Calculated properties

* ScAg2 in I4/mmm, on the lattice of ScCu2: LDA computed band-gap energy 0.00 eV
* Na2Zn2CSe in P4mm, -1.5% uniaxial strain along [110]: HSE06@PBE computed band-gap energy 1.24 eV
* Mg2ZnO3 in P-3m1, -0.5% uniaxial strain parallel to [0001]: HSE06 computed band-gap energy 4.98 eV
* monoclinic AlNbO4 in C2/m, on the lattice of GaNbO4: HSE06@PBE computed band-gap energy 5.55 eV
* Ba2CaMoO6 in I4/m: HSE06 computed band-gap energy 3.48 eV
* ordered CdSe0.25S0.75 in P-43m: PBEsol computed band-gap energy 0.84 eV
* ZnSn3O4 in P4mm: r2SCAN+rVV10 computed band-gap energy 1.31 eV
* AlBNAs in P3m1, on the lattice of AlBNP: revTPSS computed band-gap energy 0.00 eV
* AgAlTe2 in I-42d, on the lattice of AgGaTe2: revPBE+D3(BJ) computed band-gap energy 1.25 eV; vs observed: unstrained AgAlTe2 (chalcopyrite, I-42d): band gap 2.35 eV
* Li5HfP3 in C2/c: rSCAN computed band-gap energy 1.28 eV
* ordered W0.5Mo0.5S2 in P-6m2, +1.5% (0001) biaxial strain: GW (G₀W₀@PBE) computed band-gap energy 1.16 eV; vs observed: unstrained W0.5Mo0.5S2 (alloy, P63/mmc): band gap 1.4 eV (photoluminescence at ambient conditions)
* Ni2SbBr in P-4m2: HSE06 computed band-gap energy 0.99 eV